[PBE+D3(BJ)] I-AuBr (I41/amd), -1.5% biaxial strain in the (001) plane: volume per atom = 28 Å³/atom; vs experimental value: unstrained AuBr (I41/amd): volume 27.85 Å³/atom (diffraction)
[rev-vdW-DF2] tantalum molybdenum selenide TaMoSe4 (P-6m2): ΔH_f = -0.7 eV per atom